Fe2Pt7 (P-31m, No. 162) was studied in MACE-MPA-0 (machine-learned potential), where its formation energy per atom equals -0.15 eV atom⁻¹.
Within HLE17, Th2NAsO (Cm, No. 8) is found to have a theoretical band gap of 1.23 eV.
C12H20CoN2O12 (C2/m, No. 12) (pressure: 2 GPa) was studied in r2SCAN+SOC, where its magnetic moment equals 0.06 μ_B/atom.
Mg2MnWO6 (P2_1/c, No. 14) was studied in PET-OMat-S (machine-learned potential), where its volume equals 11.2 Å3/atom.
Ti6ZnSn (P4/mmm, No. 123) was studied in r2SCAN, where its volume equals 17.0 Å3/atom.
C2H6Cl5SeTa (Cmc2_1, No. 36) ((001) biaxial strain, ε = -1%) was studied in rVV10, where its volume equals 16.8 Å3/atom.
Within CAM-B3LYP, C6H5NO3 (P21/m) (at 4 GPa) is found to have a theoretical band gap of 6.36 eV.
Within r2SCAN, TaNiGa (P-62m, No. 189) ((0001) biaxial strain, ε = +2%) is found to have a perpendicular strain ε⊥ along the (0001) normal of -2.444 %.
Within DSH, CdH12TeO9 (R3, No. 146) is found to have a theoretical band gap of 7.77 eV.
Within MACE-MPA-0 (machine-learned potential), AgCuO2 (P2_1/c, No. 14) is found to have a volume of 12.4 Å3/atom. When it is measured, the volume is 11.88 Å³/atom (diffraction).
wurtz-stannite Ag2HgGeS4 was studied in PBEsol, where its photon energy at which the absorption coefficient reaches 10 μm⁻¹ equals 1.940 eV, its reflectance (589 nm) equals 28.28 %, its RI at 589 nm equals 3.173, its k at 589 nm equals 0.531, its RI at 193 nm equals 2.192 and its k at 193 nm equals 1.689.
Within HSE06, MnN2Se2 (P-3m1, No. 164) (remark: doubtful: it includes the strain energy of another functional's geometry) is found to have a formation energy per atom of -0.29 eV atom⁻¹.
SnPt2Se6 (C2/m) (+1% uniaxial strain along [010]) was studied in r2SCAN+D3(BJ), where its lattice constant a equals 11.76 Å, its lattice parameter b equals 3.784 Å, its unit cell dimension c equals 10.32 Å, its mass density equals 7.735 g/cm³, its average nearest-neighbor distance equals 2.529 Å and its shortest center-to-vertex distance in the Pt coordination polyhedron equals 2.500 Å.
Within PBEsol, FeCo2Ni2 (R3m) (+0.75% biaxial strain in the (0001) plane) is found to have a magnetic moment of 1.40 μ_B/atom.
Within HSE06, Hf3SnS5Te3 (P3m1, No. 156) (remark: doubtful: it includes the strain energy of another functional's geometry) is found to have a formation energy per atom of -1.13 eV atom⁻¹.
Sc2FeCo3 (R-3m, No. 166) was studied in HSE06, where its average DOS within approximately ±0.2 eV of the Fermi level equals 0.339 states/eV per atom, its spin polarization near the Fermi level equals -32.23 % and its maximum site-projected spin moment equals 2.852 Bohr magnetons.
Within PET-OMAD-S (machine-learned potential), Rb4HClBr2 (P2/m, No. 10) is found to have a B0 of 13 GPa.
Within LDA, a free-standing 2D crystal of ScGeBiTe4 (biaxially strained in plane by +1%) (remark: doubtful) is found to have a CBM depth below vacuum of 5.16 eV.
Ga5P2AsSb2 (I-4m2, No. 119) ((001) biaxial strain, ε = -1%) was studied in r2SCAN, where its perpendicular strain ε⊥ along the (001) normal equals 0.858 %.
Ta2Se3 (P2_1/m, No. 11) ((100) biaxial strain, ε = +1.5%) was studied in HSE06, where its theoretical band gap equals 0.00 eV.
Within LDA (VWN), Cs2KVF6 (Fm-3m) is found to have an average DOS within approximately ±0.2 eV of the Fermi level of 0.824 states/eV per atom, a spin polarization near the Fermi level of 100 % and a maximum site-projected spin moment of 1.645 Bohr magnetons.
Within HSE06, Al4Ni3Ag (P-4m2, No. 115) is found to have an average DOS within approximately ±0.2 eV of the Fermi level of 0.233 states/eV per atom.
Within HSE06+D3(BJ), C3H5N5 (P21/c) (at 2 GPa) is found to have a volume of 8.0 Å3/atom. Experiment gives C3H5N5 (P21/c) at ambient pressure a volume of 9.31 Å³/atom (295 K, diffraction).
C6H4FNO (P2_1, No. 4) was studied in PET-MAD-S 1.6+D3(BJ) (machine-learned potential), where its volume equals 11.2 Å3/atom.